Computed values

formula	symmetry	case	functional	remark	result	experiment
InGa3Sb4	Pm	-3% uniaxial strain along [001]	PBE	-	a-axis lattice constant 7.368 Å; cell parameter along the b axis 4.504 Å; cell length c 7.496 Å; density 5.413 g/cm³; ⟨dNN⟩ 2.688 Å; minimum first-shell coordination distance d_min of Sb 2.639 Å	-
SrRuO3	Cmcm	-	rSCAN	-	density of states within about 0.2 eV of the Fermi energy 0.557 states/eV per atom	-
ordered Ge0.5Si2.5N4	Pm, no. 6	-	PBEsol	-	a-axis lattice constant 7.677 Å; cell parameter along the b axis 2.938 Å; cell length c 7.701 Å; density 3.581 g/cm³; ⟨dNN⟩ 1.742 Å; ∠(a, c) of the conventional cell 119.8 °	-
TiCr3N4	Pm-3m, no. 221	-	PET-OMat-S (machine-learned potential)	not the ground state	lowest Γ-point phonon frequency excluding acoustic modes (imaginary reported as negative) 87.36 cm^-1	-
2H-ZnS	-	initial structure: wurtzite	WC	doubtful: the k-mesh, or the interpolation on it, may be too coarse	formation enthalpy -0.83 eV atom⁻¹	ZnS (F-43m): formation enthalpy = -205.98 kJ/mol (298 K, more stable of two crystalline forms)
cubic InN	-	-4.5% (001) biaxial strain	PBE+D3	without LO-TO splitting	highest phonon wavenumber at q = 0 (without LO–TO splitting) 498 cm^-1	InN (F-43m): highest zone-centre phonon = 457 cm⁻¹ (film, Raman scattering)
In3AlGa2P3As3	P31m, no. 157	-1% (0001) biaxial strain	PBE	-	strain energy 2.062 meV per atom; average in-plane stress (tensile positive) -1.338 GPa	-
CdHgSeTe	P3m1	-	PBE	without LO-TO splitting	highest phonon wavenumber at q = 0 (without LO–TO splitting) 149 cm^-1	-
ordered Sn0.25Ge0.125Si0.625	Cm, no. 8	+0.8% [001] uniaxial strain	PBE	-	average volume per atom 24.5 Å^3/atom	-
Ag5Ti2F13	C2/m, no. 12	+0.5% (001) biaxial strain	PBE	-	strain energy 0.147 meV per atom; average in-plane stress (tensile positive) 0.349 GPa	-
MoAg	Cmmm, no. 65	-2.4% equibiaxial strain in (100), other strain components zero	r²SCAN	-	⟨dNN⟩ 2.607 Å; minimum first-shell coordination distance d_min of Mo 2.607 Å; first-shell Mo bond distance (max.) 3.038 Å	-
ordered Ge0.5Si0.5O2	P21, no. 4	-	PET-MAD-S 1.6 (machine-learned potential)	-	average volume per atom 14.5 Å^3/atom	-